[r2SCAN+D3(BJ)] WRu4Al3 (I4/mmm, No. 139): mean density of states in a window of roughly ±0.2 eV centred on EF = 0.292 states/eV per atom
[AM05] CaHgSe2 (R-3m, No. 166) (remark: doubtful: the cell is unstable against strain in DFT): compression modulus = 61 GPa
[GFN1-xTB (tight binding)] Ga4BAs5 (R3m, No. 160), +0.5% uniaxial strain along [11-20]: strain energy Es = 0.132 meV atom⁻¹, σ (uniaxial, tension positive) = 0.393 GPa
[DFT-r2SCAN] Ba2ZnPb (Fm-3m, No. 225): volume = 37 A^3/atom
[DFT-r2SCAN] Pb2GaNbO6 (P4/mmm, No. 123): E_f = -2.0 eV atom⁻¹
[DFT-PBEsol] In2Al2NP3 (Pmm2, No. 25), -3% uniaxial strain along [010]: strain energy Es = 7.526 meV atom⁻¹, σ (uniaxial, tension positive) = -4.081 GPa
[DFT-PBEsol] VTi2Se6 (R-3), on the lattice of SnTi2Se6: net magnetization = 0.1 μ_B/atom
[DFT-PBEsol] HfZrCN (R3m, No. 160): phonon-limited basal-plane resistivity at room temperature = 10.92 μΩ cm, c-axis electron-phonon resistivity at room temperature = 11.08 μΩ cm, electron-phonon coupling strength λ = 0.439, conduction-electron mean free path at room temperature = 9.802 nm
[PET-OMAD-S (machine-learned potential)] TiIrAuCu (Pmmm, No. 47): volume = 14 A^3/atom
[DFT-PBEsol] InGa5P5Sb (P3m1) (remark: without LO-TO splitting): highest phonon wavenumber at q = 0 (without LO–TO splitting) = 370 cm^-1
[DFT-PBEsol] Ga2SeTe2 (Cc, No. 9), -0.5% biaxial strain in the (010) plane (remark: doubtful): ε∞ (isotropic average) = 10.01, long-wavelength index of refraction (isotropic average) = 3.163
[MACE-MPA-0+D3(BJ) (machine-learned potential)] Zn2SeTe (P3m1, No. 156): C44 = 15.99 GPa, Hill-averaged Poisson ratio = 0.335, longitudinal wave speed cL in a polycrystal = 3.856 km/s, transverse elastic wave velocity in the polycrystal = 1.923 km/s, Debye characteristic temperature from elastic data = 218.0 K
[LAK] TiW2Ir (P42/mmc, No. 131): mean density of states in a window of roughly ±0.2 eV centred on EF = 0.859 states/eV per atom
[DFT-r2SCAN] scheelite SrWO4 (I41/a), +0.75% uniaxial strain along [110]: static dielectric constant = 9; vs experiment: unstrained SrWO4 (scheelite, I41/a): static permittivity 8.1 (ceramic, at microwave frequency)
[PET-OMAD-S (machine-learned potential)] Y2Ag2SeS3 (Cm): compression modulus = 54 GPa
[DFT-r2SCAN] InBiTe2 (R3m, No. 160): electron effective mass m* = 0.23 mₑ
[rVV10] Sc4Se3SCl4 (Fmm2), +2% biaxial strain in the (001) plane: strain energy Es = 7.283 meV atom⁻¹, avg. in-plane stress (+ = tension) = 2.301 GPa
[DFT-r2SCAN] Sr3AsBr3 (Pm-3m, No. 221): lowest ω_opt(Γ) (< 0 if imaginary) = 34.84 cm^-1
[vdW-DF-cx] P2O2S (P-3m1, No. 164): E_f = -0.6 eV atom⁻¹
[DFT-HSE06] Al4NP2As (Pm, No. 6): calculated lowest direct band-gap energy E_dir = 0.490 eV
[MACE-MPA-0 (machine-learned potential)] LiK3S2 (P-4m2, No. 115): volume = 30 A^3/atom
[SevenNet-l3i5 (machine-learned potential)] Sr2Au2Sn (C2/m): maximum phonon frequency at Γ (simulation cell) = 107.6 cm^-1
[DFT-r2SCAN] Zr4GeSi (I422, No. 97), -4.5% biaxial strain in the (100) plane, other dimensions held: lowest ω_opt(Γ) (< 0 if imaginary) = 147.2 cm^-1
[DFT-r2SCAN] rock-salt ZrO (Fm-3m): a = 4.574 Å, crystallographic density Dx = 7.442 g/cm^3, mean nearest-neighbor separation = 2.287 Å, mean bond length at the O site for 6-fold coordination = 2.287 Å; vs experiment: a = 4.62 Å (diffraction)
[evGW0@r2SCAN] zinc-blende ZnS, -1% biaxial strain in the (110) plane: calculated lowest direct band-gap energy E_dir = 3.765 eV; vs experiment: unstrained ZnS (zinc blende, F-43m): band gap 3.68 eV (direct, bulk)
[vdW-DF3-opt2] In2B2AsBi3 (C2): mean density of states in a window of roughly ±0.2 eV centred on EF = 0.051 states/eV per atom
[DFT (LDA)] Zr8Sn3Ge (I4mm, No. 107): calculated bandgap energy = 0.0 eV
[HSE06+D3] osmium tetroxide (I-42m, No. 121), at 8 GPa: lowest ω_opt(Γ) (< 0 if imaginary) = 173.5 cm^-1
[DFT-r2SCAN] In3Ga2Sb3Te3 (Pmm2, No. 25): volume = 34 A^3/atom
[DFT-PBEsol] LaAg2ZnIn (Cmcm, No. 63) (remark: doubtful: the cell and its end members may not have kept one structure): mixing enthalpy with respect to I4/mmm LaAg2Zn2 and I4/mmm LaAg2In2 = 2.798 meV atom⁻¹
[DFT-PBEsol] LaIrAl6 (P4/mmm, No. 123): lowest ω_opt(Γ) (< 0 if imaginary) = 75.16 cm^-1, phonon-limited basal-plane resistivity at room temperature = 16.04 μΩ cm, c-axis electron-phonon resistivity at room temperature = 25.27 μΩ cm, electron-phonon coupling strength λ = 0.326, conduction-electron mean free path at room temperature = 10.11 nm
[DFT-r2SCAN] HfZr3CN3 (Pmm2) (remark: doubtful: the k-mesh, or the interpolation on it, may be too coarse): mean density of states in a window of roughly ±0.2 eV centred on EF = 0.300 states/eV per atom